Computed values

Ta₂NbCr₃N₆ (P31m) was studied in SCAN, where its net moment equals 0.38 μB per atom.
Within optB88-vdW, the NbPS(001) surface (Immm) (18.0 Å film) is found to have a calculated band gap of 0.00 eV. Experiment gives bulk NbPS (Immm) a band gap of 0 eV (a metal, no gap).
Within DFT-PBEsol, a 2D form of SnPt₂S₂Te₄ is found to have an ionization potential of 5.33 eV.
Au substituting for Fe (Au_Fe) in FeAl₂O₄ (Fd-3m) (1 in 4) was studied in DFT-PBEsol (remark: doubtful), where its density of states within about 0.4 eV of the Fermi level equals 0.290 states/eV per atom and its spin polarisation near the Fermi level equals -32.04 %.
Within DFT-PBE, vanadium substituting for Nb in TiNbCo₄ (F-43m) (1 in 4) is found to have a substitution energy of 0.47 eV.
Within DFT-PBEsol, the zincblende Si₀.₅Ge₀.₅(110) surface (F-43m) (7.8 Å film, hydrogen-capped) is found to have a surface energy relative to the bulk and H2 molecules of 0.251 J/m².
Within DFT-PBE, a neutral O vacancy (V_O) (next to 3 Al and 1 Zn) in ordered Mg₀.₅Zn₀.₅Al₂O₄ (F-43m) (28-atom cell, from the pure elements) is found to have a defect formation energy of 5.59 eV.
the TaWC(11-20) surface (P3m1) (4.6 Å film) was studied in DFT-PBEsol, where its mean distance to the nearest neighbour equals 2.072 Å, its distance between the film's outermost nuclei equals 3.072 Å and its shortest distance between two atoms equals 2.036 Å.
Within DFT-PBEsol, TiNbO4 (Cmmm) is found to have a volume of 11.0 Å³ per atom.
Within DFT-r2SCAN, the CrMoCN(11-20) surface (P-6m2) (5.5 Å film) (remark: doubtful) is found to have a density of states within about 0.2 eV of the Fermi level of 0.818 states/eV per atom.
Within DFT-PBE, ordered Hf₀.₅Ti₀.₅O₂ (I4₁md) (remark: doubtful: it includes the strain energy of another functional's geometry) is found to have an energy of formation of -3.29 eV per atom. Experiment gives HfTiO4 (orthorhombic alpha-PbO2 type, disordered, Pbcn) a formation enthalpy of -2034 kJ/mol (powder, 298 K, oxide-melt solution calorimetry with tabulated oxide enthalpies).
Within DFT-PBEsol, In₃PAs₂ (Imm2) is found to have a lowest optical phonon at the zone centre (negative if imaginary) of 50.04 cm⁻¹.